First-principles data

Calculations on ordered InP0.4As0.6 [Cm, no. 8] with DFT-HSE06 (remark: without LO-TO splitting) yield a highest-frequency Γ mode without LO–TO splitting of 324 cm^-1.
With HISS, we obtain for Zn2Cu [P4/nmm] (-3.6% biaxial strain in the (001) plane, other dimensions held) (remark: without LO-TO splitting) a highest-frequency Γ mode without LO–TO splitting of 239 cm^-1.
With DFT-HSE06, we obtain for ordered Sn0.5Ge0.5S2 [I-4, no. 82] (+4.5% isotropic strain within the (100) plane) (remark: without LO-TO splitting) a highest-frequency Γ mode without LO–TO splitting of 391 cm^-1.
With DFT-r2SCAN, we obtain for InGaAl4N3P3 [Cm] (+3% uniaxial strain along [100]) (remark: without LO-TO splitting) a highest-frequency Γ mode without LO–TO splitting of 691 cm^-1.
Calculations on the iron tungsten fluoride FeWF6 [Fm-3m, no. 225] with PET-OMat-S (machine-learned potential) (remark: without LO-TO splitting) yield a highest-frequency Γ mode without LO–TO splitting of 633 cm^-1.
Calculations on Sn6STe5 [P-3m1, no. 164] (P = 3 GPa) with PET-OMat-S (machine-learned potential) (remark: without LO-TO splitting) yield a highest-frequency Γ mode without LO–TO splitting of 194 cm^-1.
With PET-OMat-S (machine-learned potential), we obtain for intermetallic NbNi [P4/mmm, no. 123] (remark: without LO-TO splitting) a highest-frequency Γ mode without LO–TO splitting of 233 cm^-1.
Calculations on MAX-phase Hf2AlC with DFT-r2SCAN (remark: without LO-TO splitting) yield a highest-frequency Γ mode without LO–TO splitting of 601 cm^-1.
With PET-OMat-S+D3(BJ) (machine-learned potential), we obtain for WAlO4 [C2/m] (-1% biaxial strain in the (010) plane) (remark: doubtful; without LO-TO splitting) a highest-frequency Γ mode without LO–TO splitting of 858 cm^-1.
Calculations on FrLiZnTeSe [C2221, no. 20] with PET-MAD-S 1.6+D3(BJ) (machine-learned potential) (remark: without LO-TO splitting) yield a highest-frequency Γ mode without LO–TO splitting of 362 cm^-1.
Calculations on Y2SbSe [R-3m, no. 166] (using the Sc2SbSe cell parameters) with DFT-r2SCAN (remark: without LO-TO splitting) yield a highest-frequency Γ mode without LO–TO splitting of 248 cm^-1.
With MACE-MPA-0 (machine-learned potential), we obtain for intermetallic NiCuAl [Imma, no. 74] (remark: without LO-TO splitting) a highest-frequency Γ mode without LO–TO splitting of 532 cm^-1.
Calculations on intermetallic WV2 [Fd-3m, no. 227] with DFT-r2SCAN (remark: without LO-TO splitting) yield a highest-frequency Γ mode without LO–TO splitting of 458 cm^-1.
Calculations on Mn3Ag3O4 [R-3m] with DFT-r2SCAN (remark: not the ground state; without LO-TO splitting) yield a highest-frequency Γ mode without LO–TO splitting of 601 cm^-1.
Calculations on ordered PbZnSe1.5Te0.5 [R3m, no. 160] (using the Cd2Zn2Se3Te cell parameters) with PET-OMAD-S (machine-learned potential) (remark: without LO-TO splitting) yield a highest-frequency Γ mode without LO–TO splitting of 260 cm^-1.
Calculations on K2BeGeCl6 [R3, no. 146] with PET-OMat-S (machine-learned potential) (remark: without LO-TO splitting) yield a highest-frequency Γ mode without LO–TO splitting of 707 cm^-1.
Calculations on ThSF2 [Pmmn, no. 59] with SevenNet-0+D3(BJ) (machine-learned potential) (remark: without LO-TO splitting) yield a highest-frequency Γ mode without LO–TO splitting of 387 cm^-1.
Calculations on the barium gallium aluminum sulfide BaGaAlS4 [P4/nbm, no. 125] with PET-MAD-S 1.6 (machine-learned potential) (remark: without LO-TO splitting) yield a highest-frequency Γ mode without LO–TO splitting of 481 cm^-1.
With r²SCAN+rVV10, we obtain for Ge2S3 [R-3, no. 148] (remark: without LO-TO splitting) a highest-frequency Γ mode without LO–TO splitting of 314 cm^-1.
With DFT-r2SCAN, we obtain for ordered CaMnSn0.75Ge0.25 [I4mm, no. 107] (using the Sr4Mn4Sn3Ge cell parameters) (remark: without LO-TO splitting) a highest-frequency Γ mode without LO–TO splitting of 185 cm^-1.
Calculations on CdSbP [I212121, no. 24] with DFT-r2SCAN (remark: without LO-TO splitting) yield a highest-frequency Γ mode without LO–TO splitting of 337 cm^-1.
Calculations on intermetallic ZrFeIrIn [F-43m, no. 216] with DFT-r2SCAN (remark: without LO-TO splitting) yield a highest-frequency Γ mode without LO–TO splitting of 219 cm^-1.
Calculations on rhombohedral bismuth ferrite (-2% isotropic strain within the (0001) plane) with PBEsol0 (remark: without LO-TO splitting) yield a highest-frequency Γ mode without LO–TO splitting of 721 cm^-1. Measurements on unstrained BiFeO3 (rhombohedral R3c) find a highest zone-centre phonon of 525 cm⁻¹ (bulk sample, E mode, Raman spectroscopy).
With DFT-PBEsol, we obtain for scandium disilicide (ScSi2) [Cmcm, no. 63] (remark: without LO-TO splitting) a highest-frequency Γ mode without LO–TO splitting of 434 cm^-1.
With DFT-r2SCAN, we obtain for chalcopyrite lithium thioindate (remark: without LO-TO splitting) a highest-frequency Γ mode without LO–TO splitting of 373 cm^-1. In experiments on LiInS2 (Pna21), the highest zone-centre phonon is 400.4 cm⁻¹ (single crystal, polarized infrared reflectivity fit).
With PET-MAD-S 1.6 (machine-learned potential), we obtain for stannite-type CuZn2InS4 (+0.8% [110] uniaxial strain) (remark: without LO-TO splitting) a highest-frequency Γ mode without LO–TO splitting of 326 cm^-1.
Calculations on the lithium gold chloride LiAuCl2 [I-42d, no. 122] (using the LiAgCl2 cell parameters) with r²SCAN+D3(BJ) (remark: without LO-TO splitting) yield a highest-frequency Γ mode without LO–TO splitting of 363 cm^-1.
Calculations on intermetallic TiCu2Al3 [Pm, no. 6] with DFT-PBEsol (remark: without LO-TO splitting) yield a highest-frequency Γ mode without LO–TO splitting of 416 cm^-1.
With DFT-r2SCAN, we obtain for the calcium tin oxide Ca2Sn3O8 [C2/m, no. 12] (remark: without LO-TO splitting) a highest-frequency Γ mode without LO–TO splitting of 629 cm^-1.
Calculations on the lanthanum platinum palladium phosphide La2PtPdP2 [P-6m2, no. 187] (-2% isotropic strain within the (0001) plane) with DFT-PBEsol (remark: without LO-TO splitting) yield a highest-frequency Γ mode without LO–TO splitting of 322 cm^-1.
Calculations on RbBrCl2 [P63/mmc, no. 194] with DFT (LDA) (remark: without LO-TO splitting) yield a highest-frequency Γ mode without LO–TO splitting of 311 cm^-1.
With DFT-HSE06, we obtain for MnP-type tungsten phosphide (+2% isotropic strain within the (010) plane) (remark: without LO-TO splitting) a highest-frequency Γ mode without LO–TO splitting of 415 cm^-1.